DFT results

Task: estimate the GFN1-xTB (tight binding) result for ordered Al₀.₂₅Ga₀.₇₅P (space group #156) (+3.6% shear strain between [0001] and [1-100]).
Answer: strain energy 2.770 meV atom⁻¹ and tangential stress 1.124 GPa

Q: What does DFT (r2SCAN) give for CdZnSi₂SbP₃ (space group #1) (at 8 GPa)?
A: The cell parameter a is 5.494 Å, the lattice constant b is 5.577 Å, the c-axis length is 6.493 Å, the ρ_calc is 4.614 g cm⁻³ and the mean nearest-neighbour (NN) spacing is 2.285 Å.

When LiO (P63/mmc) at ambient pressure is measured, the optical gap is 3.0 eV (powder, 295 K, UV/Vis diffuse reflectance).
Q: What does DFT-PBEsol give for lithium peroxide (space group #12) (at 6 GPa)?
A: The calculated energy band gap is 2.76 eV.

Task: estimate the PET-OMAD-S (machine-learned potential) result for RbLi₂InBr₅Cl (space group #1) (at 1 GPa).
Answer: mean atomic volume 29.2 Å^3/atom

Task: estimate the SevenNet-l3i5 (machine-learned potential) result for FePd₅ (space group #189).
Answer: ΔE_f -0.04 eV/atom

Q: What does optB88-vdW give for MgZrZn (space group #129)?
A: The density of states within about 0.2 eV of the Fermi energy is 0.585 states/eV per atom.

Q: What does PET-OMat-S+D3(BJ) (machine-learned potential) give for TiS₂Br₂ (space group #12)?
A: The Hill shear modulus is 14.41 GPa, the modulus of elasticity (Hill average) is 36.02 GPa, the highest Γ-point phonon frequency of the simulation cell is 559.5 cm^-1 and the Voigt-Reuss-Hill Poisson ratio ν_VRH is 0.250.

Q: What does SOGGA give for LaRu2BGe2 (space group P4/mmm)?
A: The mean atomic volume is 15.8 Å^3/atom.

Task: estimate the hybrid DFT (HSE06) result for HfMnGa (space group #107).
Answer: Hill shear modulus 80.71 GPa, modulus of elasticity (Hill average) 204.8 GPa, elastic stiffness c11 282.6 GPa, elastic stiffness c12 86.48 GPa, elastic stiffness c13 115.5 GPa and elastic stiffness c33 164.0 GPa

Task: estimate the hybrid DFT (HSE06) result for HgGa₄P₄Se (space group #160) (+1.5% biaxial strain in the (0001) plane) (remark: without LO-TO splitting).
Answer: maximum zone-center phonon frequency (no LO-TO splitting) 377 cm^-1

Q: What does DFT (r2SCAN) give for Co₂P₂SeS (space group #4) (remark: doubtful: two programs disagree under PBEsol)?
A: The m_e* is 3.44 m₀.

Task: estimate the MS-PBEl result for Cs2SeN2 (space group R-3m).
Answer: m_e* 1.51 m₀

Q: What does DFT-PBEsol give for Rb₂SBr₆ (space group #225)?
A: The wavenumber of the lowest-lying optical phonon at the Brillouin zone centre (negative if imaginary) is 27.14 cm^-1, the average electronic part of the relative permittivity is 5.130, the isotropically averaged refractive index n(λ → ∞) is 2.265 and the linear birefringence (e-ray index minus o-ray index) is 0.000.

Task: estimate the vdW-DF3-opt2 result for CoInSi (space group P21/m) (+2% biaxial strain in the (010) plane).
Answer: density of states within about 0.2 eV of the Fermi energy 0.536 states/eV per atom

Experiment gives unstrained ZrMo2O8 (C2/c) a volume of 13.00 Å³/atom (diffraction).
Task: estimate the DFT-PBEsol result for monoclinic zirconium molybdate (space group #15) (-0.75% uniaxial strain along [001]).
Answer: mean atomic volume 12.9 Å^3/atom

Q: What does HSE06+D3 give for Mo₂SSe₂Te (space group #6) (+2% biaxial strain in the (001) plane)?
A: The mean atomic volume is 21.3 Å^3/atom.